Computed values

Crystal & Symmetry & Case & expt. & Method & Remark & Volume [Å³/atom] \\
\hline
C₇H₇NO₂S₄ & P2₁/c, No. 14 & under 2 GPa & C7H7NO2S4 (P21/c) at ambient pressure: volume = 11.97 Å³/atom (100 K, diffraction) & r2SCAN+D3(BJ) & - & 10.7 \\
RbK2Yb3S6 & C2/m & - & - & r2SCAN & doubtful & 25.9 \\
FePdCu₂ & I4̄m2, No. 119 & parallel spin alignment & - & PBEsol & - & 12.3 \\
cinnabar-type HgTe & - & - & HgTe (F-43m): volume = 33.70 Å³/atom (diffraction) & PET-OMAD-S+D3(BJ) (machine-learned potential) & - & 27.6 \\